| formula | space group | system | functional | remark | result | experiment |
|---|---|---|---|---|---|---|
| TiSiC₂ | P6₃mc | - | PET-MAD-S 1.6+D3(BJ) (machine-learned potential) | - | elastic stiffness constant C44 79.98 GPa | - |
| MgHfSi2O7 | C2 | +3% uniaxial strain along [010], other dimensions held | DFT (PBE) | - | mean nearest-neighbour distance 1.730 Å; smallest first-neighbour distance of hafnium 2.068 Å; longest Hf bond length in the first coordination shell 2.143 Å | - |
| SrPbRu2O6 | I-42m | +2.4% biaxial strain in the (100) plane, other dimensions held | MACE-MPA-0 (machine-learned potential) | - | strain energy 15.75 meV per atom; average in-plane stress (σ_xx + σ_yy)/2 (tensile > 0) 7.835 GPa | - |
| Li₂TaNbO₆ | R3 | - | DFT (PBEsol) | - | lattice constant a 5.138 Å; unit-cell edge length c 13.79 Å; ρ_calc 6.062 g cm⁻³; mean nearest-neighbour distance 1.932 Å | - |
| La2MnRhAl2 | P21/m | - | DFT (PBE) | - | atomic volume 21.6 Å^3/atom | - |
| Ge₂Sn₃Si₃ | R3m | - | GFN1-xTB (tight binding) | - | atomic volume 26.5 Å^3/atom | - |
| Co₃Ni₃Sb₂ | P4mm | - | DFT (PBEsol) | doubtful | E_form -0.04 eV/atom | - |
| BaSi | Cmcm | at 1.5 GPa | SevenNet-l3i5 (machine-learned potential) | - | minimum optical phonon frequency ω_min at the Γ point (imaginary modes negative) 62.25 cm^-1 | - |
| Ag | - | - | GFN1-xTB (tight binding) | - | atomic volume 18.9 Å^3/atom | volume = 17.06 Å³/atom (diffraction) |
| In2O3 | C2/m | +1% uniaxial strain along [001], other dimensions held | DFT (PBEsol) | - | mean nearest-neighbour distance 2.098 Å; smallest first-neighbour distance of indium 2.065 Å; longest In bond length in the first coordination shell 2.322 Å | - |
| Ta₃SbO₁₀ | P4mm | - | PBE+U | - | direction-averaged hole mass m_h (harmonic mean) 1.529 m_0 | - |
| LuCuPI | P3m1 | - | revPBE | - | calculated band gap 1.48 eV | - |
| TiWSe5 | I4mm | - | PET-OMat-S (machine-learned potential) | - | minimum optical phonon frequency ω_min at the Γ point (imaginary modes negative) -66.93 cm^-1 | - |
| Zr2N2ClBr | Pmm2 | on the lattice of Ti2N2ClBr | PBE+D3(BJ) | - | minimum optical phonon frequency ω_min at the Γ point (imaginary modes negative) 36.85 cm^-1 | - |
| SrCaHfNbO6 | F-43m | - | r2SCAN meta-GGA | - | E_form -3.33 eV/atom | - |
| ScGaSi₂O₇ | C2 | - | DFT (PBE) | - | electron band mass 0.62 m_0 | - |
| MoWSe4 | P-3m1 | +2.4% uniaxial strain along [11-20] | MACE-MPA-0+D3(BJ) (machine-learned potential) | - | strain energy 6.052 meV per atom; tension-positive uniaxial stress 3.796 GPa | - |
| Ti₂WMoSi₄ | Pm | +2% biaxial strain in the (001) plane | DFT-LDA | - | mean density of states in a window of roughly ±0.2 eV centred on E_F 0.455 states/eV per atom; strain energy 11.50 meV per atom; average in-plane stress (σ_xx + σ_yy)/2 (tensile > 0) 6.552 GPa | - |
| PbMgSSe | R3m | - | DFT (PBEsol) | - | ρ_calc 6.219 g cm⁻³; mean nearest-neighbour distance 2.759 Å; lattice constant a 3.982 Å; unit-cell edge length c 19.98 Å; mean distance d_avg of the 3 nearest atoms from the Mg site 2.644 Å | - |
| 9R-BaMnO₃ | - | - | DFT (PBEsol) | not the ground state | maximum site-projected spin moment 2.658 μB; energy per atom referenced to the P63mc structure -17.49 meV per atom | BaMnO3 (P63/mmc): ordered moment = 1.31 μB (for Mn, 1.7 K, neutron powder diffraction) |
| Mg₂CdZn₃O₆ | Pmmm | -0.8% biaxial strain in the (001) plane | PBE0@PBE | - | calculated band gap 3.32 eV | - |
| HfSi₅C₆ | P3m1 | - | DFT (PBEsol) | - | direction-averaged hole mass m_h (harmonic mean) 0.456 m_0 | - |
| Li₆NBr₃ | I4/m | -4.5% uniaxial strain along [100] | HSE06@PBE | - | calculated smallest direct gap 3.508 eV | - |
| BaMnZn₂ | P4/mmm | spins alternating (110) planes | DFT (PBE) | - | ρ_calc 6.013 g cm⁻³; mean nearest-neighbour distance 2.848 Å | - |